Simulation summary

According to PET-OMat-S (machine-learned potential), TaNb (space group Fd-3m) has an isotropic aggregate VP of 4.035 km s⁻¹, a transverse sound velocity vt of the polycrystalline aggregate of 1.293 km s⁻¹ and a θD from the mean sound velocity of 166.3 K. As measured, TaNb (alloy, Im-3m) has a Debye temperature of 239 K (calorimetric, T³ term of normal-state heat capacity).
At the SevenNet-l3i5 (machine-learned potential) level, Sn3Si5GeC3 (space group Cm, #8) shows an isotropic aggregate VP of 5.468 km s⁻¹, a transverse sound velocity vt of the polycrystalline aggregate of 2.717 km s⁻¹ and a θD from the mean sound velocity of 346.1 K.
According to DFT (PBEsol), Ti3InN (space group Pm-3m, #221) has an isotropic aggregate VP of 5.792 km s⁻¹, a transverse sound velocity vt of the polycrystalline aggregate of 2.310 km s⁻¹ and a θD from the mean sound velocity of 321.0 K.
According to vdW-DF, LiYAuTl (space group F-43m) has an isotropic aggregate VP of 3.235 km s⁻¹, a transverse sound velocity vt of the polycrystalline aggregate of 1.674 km s⁻¹ and a θD from the mean sound velocity of 200.5 K.
According to MACE-MPA-0 (machine-learned potential), GaAlBSbP2 (space group C2, #5) has an isotropic aggregate VP of 5.369 km s⁻¹, a transverse sound velocity vt of the polycrystalline aggregate of 2.777 km s⁻¹ and a θD from the mean sound velocity of 341.3 K.
According to DFT (PBEsol), InGa3Al2N6 (space group Pmm2) has an isotropic aggregate VP of 7.539 km s⁻¹, a transverse sound velocity vt of the polycrystalline aggregate of 4.224 km s⁻¹ and a θD from the mean sound velocity of 617.3 K.
At the DFT (PBEsol) level, Ta4RhAu3 (space group I4/mmm, #139) shows an isotropic aggregate VP of 4.474 km s⁻¹, a transverse sound velocity vt of the polycrystalline aggregate of 2.317 km s⁻¹ and a θD from the mean sound velocity of 303.6 K.
At the r2SCAN meta-GGA level, Y2TiAl9 (space group P-3m1) shows an isotropic aggregate VP of 7.084 km s⁻¹, a transverse sound velocity vt of the polycrystalline aggregate of 4.380 km s⁻¹ and a θD from the mean sound velocity of 550.5 K.
According to DFT (PBEsol), ordered In0.5Ga0.5N (space group Cm, #8) has an isotropic aggregate VP of 6.210 km s⁻¹, a transverse sound velocity vt of the polycrystalline aggregate of 3.347 km s⁻¹ and a θD from the mean sound velocity of 469.1 K.
According to DFT (PBEsol), Co2MnAl (space group P4/mmm) has an isotropic aggregate VP of 7.035 km s⁻¹, a transverse sound velocity vt of the polycrystalline aggregate of 3.971 km s⁻¹ and a θD from the mean sound velocity of 588.9 K.
At the DFT (PBEsol) level, Sr4Sn2SiGe3 (space group Cm) shows an isotropic aggregate VP of 3.989 km s⁻¹, a transverse sound velocity vt of the polycrystalline aggregate of 2.319 km s⁻¹ and a θD from the mean sound velocity of 255.4 K.
According to PET-MAD-S 1.6 (machine-learned potential), LiZrIrGe (space group F-43m) has an isotropic aggregate VP of 4.758 km s⁻¹, a transverse sound velocity vt of the polycrystalline aggregate of 2.363 km s⁻¹ and a θD from the mean sound velocity of 316.9 K.
At the DFT (PBEsol) level, Eu2Cu2In (space group Immm, #71) shows an isotropic aggregate VP of 3.303 km s⁻¹, a transverse sound velocity vt of the polycrystalline aggregate of 1.752 km s⁻¹ and a θD from the mean sound velocity of 207.5 K.
According to DFT (PBEsol), Ni3PdO4 (space group Fmmm) has an isotropic aggregate VP of 6.213 km s⁻¹, a transverse sound velocity vt of the polycrystalline aggregate of 2.696 km s⁻¹ and a θD from the mean sound velocity of 417.1 K.
At the r2SCAN meta-GGA level, Mo6IrPt (space group Pm-3, #200) shows an isotropic aggregate VP of 5.694 km s⁻¹, a transverse sound velocity vt of the polycrystalline aggregate of 2.722 km s⁻¹ and a θD from the mean sound velocity of 365.8 K.
According to DFT (PBEsol), SrCaAgP (space group F-43m, #216) has an isotropic aggregate VP of 4.305 km s⁻¹, a transverse sound velocity vt of the polycrystalline aggregate of 2.450 km s⁻¹ and a θD from the mean sound velocity of 280.9 K.